In10Rh2ZrCa (Pmmm), uniaxial [001] strain of -3.6% / DFT-PBEsol / computed E_gap: 0.00 eV
PbCl2 (Fm-3m), uniaxial [110] strain of +3% / DFT-PBEsol / volume per atom: 27.9 Å^3/atom [experiment: unstrained PbCl2 (Pnma): volume = 25.91 Å³/atom (diffraction)]
Bi2PbCd (P-4m2) / PET-MAD-S 1.6 (machine-learned potential) (remark: doubtful: it relaxed to a cell whose proportions differ from the given one's by over 8%) / compression modulus: 34 GPa
Co3Fe4 (R-3m), at p = 2.5 GPa / DFT-PBE / lattice parameter a: 2.523 Å / unit-cell edge length c: 43.22 Å / mass density: 8.367 g/cm3 / mean distance to the closest neighbouring atom: 2.492 Å / shortest Co–X distance (X in the first shell): 2.456 Å / longest Co–neighbour distance in the first coordination sphere: 2.530 Å
hcp Ru, (10-10) in-plane biaxial strain of -2.4% / GFN1-xTB (tight binding) (remark: without LO-TO splitting) / highest phonon wavenumber at q = 0 (without LO–TO splitting): 255 1/cm
ZrNb3Si2Ge2 (Pmm2), +1.6% biaxial strain in the (001) plane / DFT-PBE / electronic DOS in a window of about ±0.2 eV centered on the Fermi energy: 0.546 states/eV per atom
CsHgSbSe3 (Cmc21), +2% biaxial strain in the (100) plane, other dimensions held / DFT (LDA) / computed E_g^dir: 1.060 eV [experiment: unstrained CsHgSbSe3 (Cmcm): band gap = 1.6 eV (powder, diffuse reflectance)]
NbTi3Si2Ge2 (Pmmm), at p = 16 GPa / DFT-r2SCAN / volume per atom: 14.1 Å^3/atom
MnLiO2 (P-1), (001) in-plane biaxial strain of -3% / DFT-PBE / computed E_gap: 1.00 eV
ordered Ga0.5Al0.5P0.25As0.75 (Cm), uniaxial [100] strain of -1% / GFN1-xTB (tight binding) / E_strain: 0.690 meV per atom / axial stress under uniaxial loading (tensile positive): -0.993 GPa
W3MoS8, sheet, -2% uniaxial strain in its plane, at right angles to a shortest lattice vector / MACE-MPA-0 (machine-learned potential) / E_strain: 5.453 meV per atom / uniaxial membrane stress (negative in compression): -3.014 N/m
MoReTe4 (Pm) / rVV10 (remark: doubtful) / cell angle beta (conventional cell): 92.43 deg
Hg3STe2 (P3m1), uniaxially strained by +1.5% along [0001], zero transverse strain / DFT-PBEsol (remark: without LO-TO splitting) / highest phonon wavenumber at q = 0 (without LO–TO splitting): 226 1/cm
Hf2ZrTiO8 (I-4), -1.2% biaxial strain in the (100) plane / DFT-PBEsol (remark: doubtful) / direction-averaged hole mass m_h (harmonic mean): 1.556 m₀
PdZrSi2 (Pmn21) / DFT-PBE / mass density: 6.628 g/cm3 / mean distance to the closest neighbouring atom: 2.586 Å / lattice parameter a: 4.021 Å / lattice constant b: 5.940 Å / unit-cell edge length c: 5.325 Å / avg. NN distance at the Pd site (7 neighbors): 2.590 Å
NiCoPd2O4 (P2/m) / DFT (LDA) / electronic DOS in a window of about ±0.2 eV centered on the Fermi energy: 0.619 states/eV per atom / spin polarisation near the Fermi level: 22.78 % / maximum site-projected spin moment: 0.319 μB
MoW2SnS8 (P3m1), uniaxial [11-20] strain of -1% / PBE+D3(BJ) / electronic DOS in a window of about ±0.4 eV centered on the Fermi energy: 0.083 states/eV per atom / E_strain: 1.190 meV per atom / axial stress under uniaxial loading (tensile positive): -1.916 GPa
ZnCo2O3 (C2/m), AFM, alternating (010) planes / DFT-PBE / total magnetic moment per atom: 0.00 μ_B/atom
α-NiS (P63/mmc), (0001) in-plane biaxial strain of -1.2% / DFT (LDA) (remark: without LO-TO splitting) / highest phonon wavenumber at q = 0 (without LO–TO splitting): 313 1/cm [experiment: unstrained NiS (R3m): highest zone-centre phonon = 370 cm⁻¹ (Raman)]
SnC (P63/mmc), lattice parameters set to TiC values / DFT-PBEsol / second-order elastic constant C44: 128.2 GPa
SnHfSr2O6 (P4/mmm) / DFT-PBEsol / average electron effective mass: 0.34 m₀
SrCaPt3O8 (R3m), -1.6% uniaxial strain along [11-20] / DFT-PBE / volume per atom: 14.1 Å^3/atom
SnPd2Ag (F-43m) / DFT-PBE / volume per atom: 17.3 Å^3/atom
Bi2Te3-type In2Te3, lattice parameters set to Sb2Te3 values / PBE+D3(BJ) / DOS(E_F): 0.289 states/eV per atom / modulus of rigidity (Hill average): 12.36 GPa / E_VRH: 31.68 GPa / second-order elastic constant C11: 66.15 GPa / second-order elastic constant C12: 22.83 GPa / second-order elastic constant C13: 14.06 GPa